Within r2SCAN, YScZr in I4mm is found to have a formation energy of 0.08 eV per atom.
Within PBEsol, MnGaAl2 in I4/mmm is found to have a net magnetic moment of 0.45 μB per atom.
Within r2SCAN, chalcopyrite ZnSnAs2 in I-42d, No. 122 (at 2 GPa) is found to have a calculated smallest direct gap of 0.476 eV. In the lab, ZnSnAs2 (I-42d) at ambient pressure shows a band gap of 0.65 eV.
Within r²SCAN+rVV10, ordered Sn2Te2.5S0.5 in C2/m, No. 12 is found to have a volume of 30.4 Å³ per atom.
Y2ZrO3 in I4/mmm, No. 139 (using the Y2ZrN3 cell parameters) was studied in BEEF-vdW (remark: doubtful), where its density of states within about 0.2 eV of the Fermi level equals 0.348 states/eV per atom.
Within PBEsol, InAl3N2As2 in P3m1, No. 156 is found to have a bulk modulus of 97 GPa.
Within EAM (force field), Ta2TiCo9 in P-3m1 (+3% biaxial strain in the (0001) plane) is found to have a lowest optical phonon at the zone centre (negative if imaginary) of 90.99 cm⁻¹.
Within PBEsol, PbV2O6 in C2/m, No. 12 is found to have a density of 4.768 g/cm³, a mean distance to the nearest neighbour of 1.797 Å, a lattice constant a of 10.70 Å, a lattice constant b of 3.660 Å, a lattice constant c of 7.359 Å and a β of the conventional cell of 101.8 °. In experiments on PbV2O6 (Pnma), the density is 5.88 g/cm³.
Within MACE-MPA-0 (machine-learned potential), MgSc2Ru in P4/mmm is found to have a lowest optical phonon at the zone centre (negative if imaginary) of 120.7 cm⁻¹.
Ni2GeO4 in Fd-3m (+2% biaxial strain in the (001) plane, other dimensions held) was studied in PBEsol (remark: without LO-TO splitting), where its highest zone-center phonon frequency equals 630 cm⁻¹.
Rh2O3(II)-type Ga2O3 was studied in DD-r²SCANH, where its calculated smallest direct gap equals 5.576 eV. In the lab, Ga2O3 (β, C2/m) shows a smallest direct gap of 4.9 eV (ARPES).
Within PBEsol, AlB4N5 in R3m (-0.5% biaxial strain in the (0001) plane) is found to have a lowest optical phonon at the zone centre (negative if imaginary) of 172.5 cm⁻¹, a mean lattice thermal conductivity at 300 K of 218.3 W/(m K), a lattice thermal conductivity across the c axis at 300 K of 287.5 W/(m K) and a mean lattice thermal conductivity at 300 K with a single isotope of each element of 266.1 W/(m K).